Compound	Symmetry	System	expt.	Method	Remark	Result
ordered Ge₀.₅Si₀.₅O₂	I4̄, no. 82	ε_biax = -0.75% in the (110) plane	-	GGA-PBE	-	cell parameter along the c axis 7.462 Å; D_calc 2.898 g/cc; mean NN distance 1.668 Å; shortest Ge–neighbor distance in the first coordination shell 1.770 Å; longest Ge–neighbour distance in the first coordination sphere 1.771 Å; out-of-plane strain ε⊥ for the (110) orientation 0.447 %
ordered Sn₀.₅Ge₀.₂₅Si₀.₂₅O₂	I4̄, no. 82	ε_biax = -0.75% in the (100) plane	-	GGA-PBEsol	-	cell parameter along the c axis 10.62 Å; D_calc 6.447 g/cc; mean NN distance 1.786 Å; shortest Sn–neighbor distance in the first coordination shell 2.066 Å; longest Sn–neighbour distance in the first coordination sphere 2.247 Å; out-of-plane strain ε⊥ for the (100) orientation 0.696 %
SrNiSnH	P4/nmm	+1.2% biaxial strain in the (100) plane	-	LDA	-	cell parameter along the c axis 8.005 Å; D_calc 6.001 g/cc; mean NN distance 2.461 Å; shortest Ni–neighbor distance in the first coordination shell 2.470 Å; longest Ni–neighbour distance in the first coordination sphere 2.479 Å; out-of-plane strain ε⊥ for the (100) orientation -0.660 %
GaAl2P3	I-4m2	-2% biaxial strain in the (100) plane	-	GGA-PBEsol	-	cell parameter along the c axis 16.04 Å; D_calc 3.026 g/cc; mean NN distance 2.334 Å; shortest Al–neighbor distance in the first coordination shell 2.334 Å; longest Al–neighbour distance in the first coordination sphere 2.355 Å; out-of-plane strain ε⊥ for the (100) orientation 1.356 %
ordered MnNi₂In₀.₅Ga₀.₅	R3̄m, no. 166	uniaxial strain ∥ [11̄00]: -1.2%	-	GGA-PBEsol	-	cell parameter along the c axis 20.39 Å; D_calc 8.848 g/cc; mean NN distance 2.449 Å; shortest Mn–neighbor distance in the first coordination shell 2.453 Å; longest Mn–neighbour distance in the first coordination sphere 2.953 Å; avg. transverse strain εT 0.483 %
low cristobalite (SiO₂)	-	ε_biax = -1% in the (100) plane	unstrained SiO2 (cristobalite, P41212): density 2.26 g/cm³ (X-ray density, phase in fly ash sintered at 1200 C, X-ray diffraction); unstrained SiO2 (α-cristobalite, P41212): a = 4.973, c = 6.926 Å	GGA-PBEsol	-	cell parameter along the c axis 6.967 Å; D_calc 2.273 g/cc; mean NN distance 1.620 Å; shortest O–neighbor distance in the first coordination shell 1.620 Å; longest O–neighbour distance in the first coordination sphere 1.621 Å; out-of-plane strain ε⊥ for the (100) orientation -0.043 %
ErNi₂Si₂ (erbium nickel silicide)	I4/mmm, no. 139	ε_biax = +3% in the (100) plane	unstrained ErNi2Si2 (I4/mmm): a = 3.943, c = 9.543 Å (295 K, diffraction)	GGA-PBEsol	-	cell parameter along the c axis 9.809 Å; D_calc 7.575 g/cc; mean NN distance 2.422 Å; shortest Ni–neighbor distance in the first coordination shell 2.271 Å; longest Ni–neighbour distance in the first coordination sphere 2.326 Å; out-of-plane strain ε⊥ for the (100) orientation -2.745 %
kesterite Cu2ZnSnSe4	I-4	+1% biaxial strain in the (100) plane	unstrained Cu2ZnSnSe4 (I-4): c = 11.347 Å (neutron powder diffraction), density 5.67 g/cm³	GGA-PBEsol	-	cell parameter along the c axis 11.44 Å; D_calc 5.689 g/cc; mean NN distance 2.429 Å; shortest Sn–neighbor distance in the first coordination shell 2.593 Å; longest Sn–neighbour distance in the first coordination sphere 2.593 Å; out-of-plane strain ε⊥ for the (100) orientation -1.310 %
Ti₃Co₃Ge₂Si	P6̄, no. 174	ε_biax = -1.5% in the (101̄0) plane	-	GGA-PBE	-	cell parameter along the c axis 3.708 Å; D_calc 6.837 g/cc; mean NN distance 2.410 Å; shortest Ge–neighbor distance in the first coordination shell 2.371 Å; longest Ge–neighbour distance in the first coordination sphere 2.659 Å; out-of-plane strain ε⊥ for the (101̄0) orientation 1.391 %
Pb₃MgSnS₅ (lead magnesium tin sulfide)	I4mm, no. 107	ε_biax = +1% in the (100) plane	-	GGA-PBEsol	-	cell parameter along the c axis 29.00 Å; D_calc 6.300 g/cc; mean NN distance 2.703 Å; shortest Sn–neighbor distance in the first coordination shell 2.630 Å; longest Sn–neighbour distance in the first coordination sphere 3.195 Å; out-of-plane strain ε⊥ for the (100) orientation -0.721 %
Zr2Fe3Ga	P63/mmc	+0.8% biaxial strain in the (10-10) plane	-	GGA-PBEsol	-	cell parameter along the c axis 8.119 Å; D_calc 8.067 g/cc; mean NN distance 2.570 Å; shortest Fe–neighbor distance in the first coordination shell 2.381 Å; longest Fe–neighbour distance in the first coordination sphere 2.917 Å; out-of-plane strain ε⊥ for the (101̄0) orientation -0.527 %
LuYAl2O6	R32	+0.5% biaxial strain in the (10-10) plane	-	GGA-PBEsol	-	cell parameter along the c axis 12.62 Å
Nb₃Te₄ (niobium telluride)	P6₃/m, no. 176	uniaxial strain ∥ [11̄00]: -2%	unstrained Nb3Te4 (P63/m): a = 10.671, c = 3.647 Å (diffraction)	r²SCAN	-	cell parameter along the c axis 3.683 Å; D_calc 7.151 g/cc; mean NN distance 2.798 Å; shortest Nb–neighbor distance in the first coordination shell 2.781 Å; longest Nb–neighbour distance in the first coordination sphere 3.053 Å; avg. transverse strain εT 0.554 %
BaCaMn2Bi4	P4mm	-1% biaxial strain in the (100) plane	-	GGA-PBEsol	not the ground state	cell parameter along the c axis 10.89 Å; D_calc 8.306 g/cc; mean NN distance 3.042 Å; shortest Ca–neighbor distance in the first coordination shell 3.346 Å; longest Ca–neighbour distance in the first coordination sphere 3.424 Å; out-of-plane strain ε⊥ for the (100) orientation 0.803 %
linzhiite (FeSi₂)	-	uniaxial strain ∥ [100]: +0.75%	unstrained FeSi2 (ferdisilicite, tetragonal, P4/mmm): a = 2.69, c = 5.08 Å; unstrained FeSi2 (tetragonal, P4/mmm): density 4.74 g/cm³ (298 K)	GGA-PBE	-	cell parameter along the c axis 5.147 Å; D_calc 4.884 g/cc; mean NN distance 2.354 Å; shortest Fe–neighbor distance in the first coordination shell 2.381 Å; longest Fe–neighbour distance in the first coordination sphere 2.381 Å; avg. transverse strain εT -0.140 %
ordered BaZr₀.₅Ti₀.₅O₃	P4mm, no. 99	uniaxial strain ∥ [100]: +2%	-	LDA	-	cell parameter along the c axis 4.101 Å; D_calc 6.298 g/cc; mean NN distance 2.119 Å; shortest Ti–neighbor distance in the first coordination shell 1.804 Å; longest Ti–neighbour distance in the first coordination sphere 1.966 Å; avg. transverse strain εT -0.530 %